Calculated properties

crystal, space group, case, method, result, expt.
Ge5SiN8, Pm, -, DFT-PBE, volume 12.6 Å³ per atom, -
calcite-type VBO3, "R-3c, rhombohedral", under biaxial strain of +1% in the (0001) plane, DFT-PBE, net magnetic moment 0.40 μB per atom, unstrained VBO3 (R-3c): net moment 0.362 μB/atom (from static magnetisation)
Mn5FeSn2, "Amm2, orthorhombic", pressure: 15 GPa, DFT-PBEsol, net magnetic moment 1.16 μB per atom, -
Sn4Se3S, Pm-3m, -, DFT-PBE, lowest optical phonon at the zone centre (negative if imaginary) -88.78 cm⁻¹, -